Computed values

Q: What does HSE06 give for NaLiZnSe2 (P3m1)?
A: The enthalpy of formation is -1.14 eV/atom.

Q: What does r²SCAN give for PbGe7SeTe7 (Cm) (-4.5% uniaxial strain along [100], other dimensions held)?
A: The average distance from each atom to its closest neighbor is 2.778 angstrom, the minimum first-shell distance around Pb is 3.066 angstrom and the maximum first-shell Pb–neighbour separation r$_{max}$ is 3.281 angstrom.

Q: What does LDA give for RbVN$_{2}$ (Fd-3m)?
A: The m$_{e}$* is 0.19 mₑ.

Task: estimate the rev-vdW-DF2 result for HfTi$_{2}$S$_{2}$Se$_{4}$ (P3m1) (in the unit cell of HfZr$_{2}$S$_{2}$Se$_{4}$) (remark: doubtful: a control may not isolate what it is meant to, or may not be quite as described).
Answer: Voigt–Reuss–Hill shear modulus 17.65 GPa, E$_{VRH}$ 40.70 GPa, elastic stiffness constant C$_{11}$ 85.68 GPa, elastic stiffness constant C$_{12}$ 14.13 GPa, elastic stiffness constant C$_{13}$ 2.46 GPa and elastic stiffness constant C$_{44}$ 8.70 GPa

Task: estimate the PBEsol result for Mo$_{2}$Ru$_{3}$ (P3m1) (uniaxial [0001] strain of +1.5%, laterally clamped).
Answer: density of states within about 0.2 eV of the Fermi energy 0.926 states/eV per atom, strain energy 5.303 meV per atom and tension-positive uniaxial stress 8.146 GPa

Task: estimate the WC result for Mo$_{3}$Ag (Pm-3n).
Answer: density of states within about 0.2 eV of the Fermi energy 0.803 states/eV per atom

Q: What does HSE06 give for SrHfP$_{2}$O$_{8}$ (P-3)?
A: The calculated band gap is 6.02 eV.

Task: estimate the HSE06 result for NbRu$_{5}$PtAl$_{5}$ (I-4m2).
Answer: calculated band gap 0.00 eV

Q: What does LDA give for Mn$_{2}$Ge (P6$_{3}$/mmc) (moments aligned ferromagnetically)?
A: The net spin moment is 1.52 μ_B/atom.

Q: What does r2SCAN+D3(BJ) give for C$_{2}$H$_{2}$Cl$_{4}$ (P2$_{1}$/c) (remark: doubtful)?
A: The m$_{e}$* is 6.57 mₑ.

Q: What does r²SCAN give for H$_{3}$GaNF$_{3}$ (Aem2) (remark: doubtful)?
A: The directionally averaged hole effective mass (harmonic mean) is 4.186 mₑ.

Task: estimate the MACE-MPA-0 (machine-learned potential) result for Fe$_{2}$PtNi$_{9}$ (P4/mmm).
Answer: bulk modulus 212 GPa

Q: What does rev-vdW-DF2 give for CdP2 (R3m)?
A: The V/N is 21.9 A^3/atom.
In experiments on CdP2 (Pna21), the volume is 23.07 Å³/atom (diffraction).

Task: estimate the HSE06 result for UNi6Ge6 (P6/mmm).
Answer: calculated band gap 0.00 eV

Q: What does MGGAC give for Ca$_{2}$CrO$_{3}$I (P4/nmm)?
A: The directionally averaged hole effective mass (harmonic mean) is 3.825 mₑ and the maximum local spin moment is 2.787 Bohr magnetons.

Q: What does mBEEF give for Mg$_{7}$Se$_{6}$Te (R3m) (remark: doubtful: it includes the strain energy of another functional's geometry)?
A: The enthalpy of formation is -1.35 eV/atom.

Task: estimate the PBEsol result for CuSnAgIn (Pmm2).
Answer: enthalpy of formation 0.10 eV/atom

Task: estimate the HSE06 result for Al$_{2}$Ga$_{2}$S$_{5}$Se (C2) ((001) in-plane biaxial strain of +1.5%).
Answer: calculated band gap 2.08 eV

Q: What does PBEsol+DMFT give for HfFe2Al (P4/mmm) (P4/mmm order with 33% unlike pairs)?
A: The long-time d-shell moment in the paramagnet (maximum over sites) is 0.395 Bohr magnetons, the largest unscreened (instantaneous) d-shell local moment is 1.705 Bohr magnetons and the quasiparticle mass renormalization is 1.507.

Q: What does LDA give for Cr$_{3}$GaTiSe$_{8}$ (R3m) (up-up-down spin configuration)?
A: The maximum local spin moment is 2.524 Bohr magnetons and the E − E(FM start) is 21.11 meV per Cr atom.

Task: estimate the PBEsol+DMFT result for WNiP (P-62m) (-3.6% uniaxial strain along [0001]).
Answer: long-time d-shell moment in the paramagnet (maximum over sites) 0.057 Bohr magnetons, largest unscreened (instantaneous) d-shell local moment 0.986 Bohr magnetons and quasiparticle mass renormalization 1.085

Q: What does r²SCAN give for Hf2CSb (P63/mmc)?
A: The bulk modulus is 153 GPa.

Task: estimate the SevenNet-0 (machine-learned potential) result for BaPdLiGa (R3m).
Answer: elastic stiffness constant C$_{44}$ 11.08 GPa, ν (Hill average) 0.355, v$_{L}$ (polycrystal) 3.208 km/s, v$_{t}$ (polycrystal) 1.519 km/s and Θ$_{D}$ (elastic) 175.1 K

Task: estimate the r²SCAN result for V$_{2}$OF$_{5}$ (C2) ((001) in-plane biaxial strain of -1.2%) (remark: doubtful: the cells may be in different spin or electronic states, so their differences needn't come from the stated change).
Answer: calculated band gap 0.00 eV

Q: What does r²SCAN give for RuRh$_{8}$ (I4/mmm) ((001) in-plane biaxial strain of +2%)?
A: The lattice strain Δd/d$_{0}$ of the (001) planes is -1.714 %.

Q: What does HSE06 give for magnesium monosulfide (P6$_{3}$mc) (initialized in the P63mc phase)?
A: The calculated min. direct gap is 4.542 eV.

Q: What does PET-OMat-S (machine-learned potential) give for MoWFe$_{2}$As$_{4}$ (Pm) (remark: without LO-TO splitting)?
A: The highest phonon wavenumber at q = 0 (without LO–TO splitting) is 293 cm⁻¹.

Task: estimate the PET-OMat-S (machine-learned potential) result for AlB2 (P6/mmm) (+2% uniaxial strain along [1-100]).
Answer: strain energy 5.392 meV per atom and tension-positive uniaxial stress 9.985 GPa

Q: What does PBEsol give for Ga$_{5}$Sb$_{3}$N$_{5}$As$_{3}$ (Pm) (in the unit cell of Ga$_{5}$Al$_{3}$N$_{5}$As$_{3}$)?
A: The density of states within about 0.4 eV of the Fermi energy is 0.268 states/eV per atom.

Task: estimate the EAM (force field) result for Ni$_{2}$PtAl$_{3}$ (P3m1) ((10-10) in-plane biaxial strain of -1%).
Answer: V/N 14.1 A^3/atom

Task: estimate the r²SCAN result for Pb$_{2}$BiTaO$_{6}$ (P4/mmm) (pressure: 6 GPa).
Answer: lattice parameter along the a axis 4.176 angstrom, unit-cell parameter c 8.383 angstrom, mass per unit volume 10.23 g cm⁻³, average distance from each atom to its closest neighbor 2.207 angstrom, minimum first-shell distance around Bi 2.088 angstrom and maximum first-shell Bi–neighbour separation r$_{max}$ 2.272 angstrom

Task: estimate the r²SCAN result for vacancy-ordered double perovskite cesium hexabromotellurate(IV) (Fm-3m) (+1.5% axial strain in the [001] direction).
Answer: V/N 37.8 A^3/atom
When unstrained Cs2TeBr6 (Fm-3m) is measured, the volume is 35.71 Å³/atom (diffraction).